Calculated properties

PtCo4 (I4/m); PET-OMat-S (machine-learned potential); E_form: -0.04 eV per atom
Ir4RuY5 (P4/mmm); MACE-MPA-0 (machine-learned potential); E_form: -0.69 eV per atom
IrMnBaAs2 (I-4m2); DFT (r2SCAN) (remark: not the ground state); E_form: -0.79 eV per atom
La3NPSb (P21/m); DFT (PBEsol); E_form: -1.34 eV per atom
Hf2ScRh2In3 (Ama2); DFT (r2SCAN); E_form: -0.70 eV per atom
Hf2TeSe (Pc); mBEEF; E_form: -0.86 eV per atom
Tl2ZnF4 (I4/mmm); hybrid DFT (HSE06); E_form: -2.09 eV per atom
PtPdCs4Te4 (C2/m); hybrid DFT (HSE06); E_form: -0.99 eV per atom
AuNi3Sb8 (R-3); BEEF-vdW (remark: doubtful: it includes the strain energy of another functional's geometry); E_form: -0.10 eV per atom
BaSe2O5 (C2/c); r2SCAN+D3(BJ); E_form: -1.58 eV per atom
Sr4Cu2Al3 (C2/m); optPBE-vdW (remark: doubtful: it includes the strain energy of another functional's geometry); E_form: -0.20 eV per atom
Al10CuPtW4 (I4/mmm); MACE-MPA-0 (machine-learned potential); E_form: -0.13 eV per atom
Sc4KCs3Te8 (Imm2); DFT (PBEsol); E_form: -1.24 eV per atom
Hf4C2SbAs (P-6m2); PET-MAD-S 1.6 (machine-learned potential); E_form: -1.05 eV per atom
GaIn4As4Sb (Cm); r2SCAN+D3(BJ)-ATM; E_form: -0.33 eV per atom
rhombohedral trinickel diselenide; DFT (PBEsol); E_form: -0.30 eV per atom [experiment: formation enthalpy = -179.5 kJ/mol (298.15 K, direct reaction calorimetry)]
Mo2W3V3 (Immm); mBEEF (remark: doubtful: it includes the strain energy of another functional's geometry); E_form: -0.13 eV per atom
lutetium pyrogermanate (Lu2Ge2O7) (C2/m); MACE-MPA-0+D3(BJ) (machine-learned potential); E_form: -2.88 eV per atom
Ba4Sr3Ca2 (C2/m); vdW-DF3-opt2 (remark: doubtful: it includes the strain energy of another functional's geometry); E_form: 0.03 eV per atom
Cr4Ta4Ti3Hf (P2/m); hybrid DFT (HSE06); E_form: 0.40 eV per atom
TaTiC2 (P-3m1); hybrid DFT (HSE06) (remark: doubtful: it includes the strain energy of another functional's geometry); E_form: -0.89 eV per atom
Zn2Cd3S3Se2 (Imm2); DFT (r2SCAN); E_form: -0.83 eV per atom
Y7Ni2Se2 (Imm2); hybrid DFT (HSE06); E_form: -0.90 eV per atom
AlCu2Ni (P4/mmm); AM05 (remark: doubtful: it includes the strain energy of another functional's geometry); E_form: -0.30 eV per atom
In3PdSc4 (P4/mmm); r2SCAN+D3(BJ) (remark: doubtful: it includes the strain energy of another functional's geometry); E_form: -0.66 eV per atom
CsCl-type ZnSc; DFT (PBEsol); E_form: -0.38 eV per atom [experiment: formation enthalpy = -83 kJ/mol (298 K, high-temperature direct synthesis calorimetry)]
Sr2ZnO2I2 (I4/mmm); r2SCAN+D4 (remark: doubtful: it includes the strain energy of another functional's geometry); E_form: -2.30 eV per atom
AlPtW6 (Pm-3); PET-OMat-S (machine-learned potential); E_form: -0.04 eV per atom
AlZr3N (Cmcm); hybrid DFT (HSE06); E_form: -1.09 eV per atom
MnPd4CuNi3 (Fmm2); MACE-MPA-0 (machine-learned potential); E_form: -0.07 eV per atom
melilite-type CdSr2Ge2OS6; SevenNet-0 (machine-learned potential); E_form: -1.24 eV per atom
MoTi2Ge2 (P4/mbm); hybrid DFT (HSE06) (remark: doubtful: it includes the strain energy of another functional's geometry); E_form: -0.62 eV per atom